{"formula": "LaLuScAu3", "sg": "I4/mmm", "xc": "r²SCAN", "lowest optical phonon at the zone centre (negative if imaginary) [cm⁻¹]": 10.76}
{"formula": "NaCaLaBr6", "sg": "P3", "case": "using the NaSrLaBr6 cell parameters", "xc": "r²SCAN", "calculated smallest direct gap [eV]": 3.549}
{"formula": "Ti6IrSb", "sg": "Pm-3", "xc": "LDA", "density of states within about 0.4 eV of the Fermi level [states/eV per atom]": 1.205, "highest zone-centre vibration of the computed cell [cm⁻¹]": 315.4}
{"formula": "cubic Laves phase TaCr2", "case": "uniaxial strain ε = -2% along [111]", "xc": "LDA", "density of states within about 0.2 eV of the Fermi level [states/eV per atom]": 1.053}
{"formula": "B2NP", "sg": "I-42d", "xc": "LMBJ", "hole mass (harmonic mean over directions) [m_e]": 1.193}
{"formula": "GaN", "observed": "refractive index 2.6 (wurtzite, at 360 nm, near band-gap wavelength)", "xc": "G0W0+BSE", "refractive index at 589 nm with excitons": 2.498}
{"formula": "2H-NbSe2", "sg": "P63/mmc", "observed": "volume 21.44 Å³/atom (diffraction)", "xc": "SCAN+rVV10", "volume [Å³ per atom]": 22.4}
{"formula": "Ru2GaP", "sg": "P4/mmm", "xc": "HISS", "density of states within about 0.2 eV of the Fermi level [states/eV per atom]": 0.143}
{"formula": "Cs2RbNbSe3Te", "sg": "Cm", "xc": "PBEsol", "volume [Å³ per atom]": 38.9}
{"formula": "AgAl2S3I", "sg": "Cm", "xc": "DD-r²SCANH", "calculated smallest direct gap [eV]": 3.748}
{"formula": "MgWO4", "sg": "P21/c", "observed": "MgWO4 (wolframite, P2/c): band gap 4.06 eV (direct, optical absorption)", "xc": "BLYP+U", "calculated band gap [eV]": 5.22}
{"formula": "ordered Ta2Mo0.5W2.5", "sg": "P4/mmm", "xc": "PBEsol", "density of states within about 0.2 eV of the Fermi level [states/eV per atom]": 0.512, "shear modulus (Hill average) [GPa]": 103.1, "Young's modulus (Hill average) [GPa]": 274.5, "elastic constant C11 [GPa]": 431.9, "elastic constant C12 [GPa]": 205.2, "elastic constant C13 [GPa]": 183.5}
{"formula": "ordered In0.5Ga0.5S0.25Se0.75", "sg": "Pm", "case": "-3% (001) biaxial strain, out-of-plane dimension fixed", "xc": "r²SCAN+D4", "calculated smallest direct gap [eV]": 1.573}
{"formula": "Si2SeS3", "sg": "C2", "xc": "PBEsol", "volume [Å³ per atom]": 22.6}
{"formula": "NaAlS2", "sg": "R3m", "xc": "PBEsol", "lowest optical phonon at the zone centre (negative if imaginary) [cm⁻¹]": 129.9, "mean electronic relative permittivity": 5.303, "mean lattice thermal conductivity at 300 K [W/(m K)]": 5.909, "lattice thermal conductivity across the c axis at 300 K [W/(m K)]": 7.425, "lattice thermal conductivity along the c axis at 300 K [W/(m K)]": 2.877, "mean lattice thermal conductivity at 300 K with a single isotope of each element [W/(m K)]": 5.931}
{"formula": "Ag2HgSiO4", "sg": "I-42m", "xc": "BLYP", "volume [Å³ per atom]": 15.7}